DFT results

* ErCu2ScTe4 (P2/m): r2SCAN+rVV10 cell volume per atom 26.6 A^3/atom
* TlAsO2 (Cc): HSE06+D3 cell volume per atom 18.2 A^3/atom
* LiReO4 (P-43m): PBE cell volume per atom 14.0 A^3/atom; vs experiment: LiReO4 (P-1): volume 14.47 Å³/atom (diffraction)
* rock-salt muriate of potash (Fm-3m): r2SCAN0 cell volume per atom 31.1 A^3/atom; vs experiment: volume 31.08 Å³/atom (298 K, diffraction)
* ScTe (scandium monotelluride) (Fm-3m): r2SCAN+rVV10 cell volume per atom 25.1 A^3/atom; vs experiment: ScTe (P63/mmc): volume 24.71 Å³/atom (293 K, diffraction)
* V2B2As (P-6m2): PBE cell volume per atom 10.5 A^3/atom
* Mn3Ni5As4 (Pm): r²SCAN cell volume per atom 13.3 A^3/atom
* Cs3Sb7 (P63): r²SCAN cell volume per atom 52.1 A^3/atom